Computed values

B3 In2 P2 Sb3 [#160]; PET-MAD-S 1.6 (machine-learned potential); volume per atom: 21.2 Å^3/atom
Ru3 V1 [#194]; GGA-PBEsol; volume per atom: 13.2 Å^3/atom
anatase TiO$_{2}$, -0.5% uniaxial strain along [100]; rigid-ion Morse (force field); volume per atom: 11.4 Å^3/atom; vs expt.: unstrained TiO2 (I41/amd): volume = 11.17 Å³/atom (diffraction)
S2 Se1 Sn5 Te2 [#166], at 6 GPa; GGA-PBEsol; volume per atom: 24.6 Å^3/atom
EuMnAlIn2 [P4/mmm]; GGA-PBEsol; volume per atom: 22.6 Å^3/atom
Al3 Mg1 Rh4 [#65], +1% biaxial strain in the (001) plane; GGA-PBEsol; volume per atom: 13.6 Å^3/atom
Ga1 Rh2 Zr1 [#225]; r²SCAN; volume per atom: 15.6 Å^3/atom
B1 Co2 [#140]; BLYP; volume per atom: 9.1 Å^3/atom; vs expt.: volume = 8.85 Å³/atom (diffraction)